Computed values

Calculations on Ca2AuO2I (No. 166) with HSE yield a calculated smallest direct gap of 3.843 eV and a median energy of the optical transitions of 7.890 eV.

With vdW-DF-cx, we obtain for KCdN3O6 (No. 146) a calculated smallest direct gap of 2.121 eV.

With HSE, we obtain for Cu2GaAlS4 (No. 82) (+3% uniaxial strain along [110]) a calculated smallest direct gap of 2.588 eV, a hole mass (harmonic mean over directions) of 0.671 m_e, an energy relative to the unstrained cell of 4.757 meV/atom and a uniaxial stress, positive in tension of 2.897 GPa.

Calculations on CB4Cl6O (R3m) (at 0.5 GPa) with HSE06+D3 yield a calculated smallest direct gap of 5.453 eV.

With SCAN+rVV10, we obtain for Sn3PbO8 (No. 6) (-1% biaxial strain in the (001) plane) a calculated smallest direct gap of 1.054 eV.

With HSE, we obtain for MgGe2Sn2O5 (No. 8) (on the lattice of MgCd2Sn2O5) (remark: doubtful: a control may not isolate what it is meant to, or may not be quite as described) a calculated smallest direct gap of 2.247 eV and a hole mass (harmonic mean over directions) of 1.196 m_e.

Calculations on LiNaBi2S4 (No. 10) (on the lattice of LiNaBi2Se4) with mTASK yield a calculated smallest direct gap of 2.811 eV.

With vdW-DF-C09, we obtain for SnSe (tin monoselenide) (No. 11) (-3% uniaxial strain along [100]) a calculated smallest direct gap of 0.444 eV. In the lab, unstrained SnSe (orthorhombic (GeS-type, Pnma)) shows a smallest direct gap of 1.07 eV (single crystal, 20 K, photoreflectance).

With DD-PBE0, we obtain for ScAg3As2O8 (No. 12) (+2.4% biaxial strain in the (100) plane) a calculated smallest direct gap of 3.332 eV.

Calculations on Ge2Pb3ZnO6 (No. 99) with HSE yield a calculated smallest direct gap of 2.245 eV and a hole mass (harmonic mean over directions) of 1.883 m_e.

With GW (G0W0 from PBEsol), we obtain for Ag2PbSiO4 (No. 82) (at 4 GPa) a calculated smallest direct gap of 2.298 eV.

Calculations on MgZn3Hg2Te6 (C2) (-0.8% biaxial strain in the (001) plane) with r²SCAN yield a calculated smallest direct gap of 1.117 eV.

Calculations on Ca3Lu3As2PS3 (No. 8) with r²SCAN yield a calculated smallest direct gap of 1.503 eV.

Calculations on Rb2Se5 (No. 12) (on the lattice of K2Se5) with B1WC yield a calculated smallest direct gap of 1.858 eV.

Calculations on MgCdHg2Te4 (No. 156) with r²SCAN yield a calculated smallest direct gap of 0.361 eV.

With HSE, we obtain for Cs4Au2PSb (Amm2) a calculated smallest direct gap of 1.693 eV, a shear modulus (Hill average) of 4.25 GPa, a Young's modulus (Hill average) of 11.67 GPa, a Poisson's ratio (Hill average) of 0.372, a longitudinal speed of sound in a polycrystal of 1.921 km/s and a transverse speed of sound in a polycrystal of 0.867 km/s.